Calculated properties

compound	space group	system	theory	mean atomic volume [Å^3/atom]	measured
Ag2Ga2SSe3	P3m1	-	PBE+D3(BJ)	24	-
NbRuO4	Cmmm	uniaxial [100] strain of -0.8%	PBE	11	-
zinc-blende AlP	F-43m	-	PBEsol	20	-
TiO2	P3221	-1.6% biaxial strain in the (0001) plane	PBE	20	unstrained TiO2 (P42/mnm): volume 10.41 Å³/atom (diffraction)
Ga2ZnO4 spinel	-	uniaxial [111] strain of +3%	PBEsol	11	-
ordered Mg0.25Zn0.75S	P3m1	-	PBE	21	-
ordered Hf0.5Zr0.5Se2	Cmmm	at 4 GPa	PBE	25	-
Ga2In2CoTb	Cmcm	-	PBE	20	-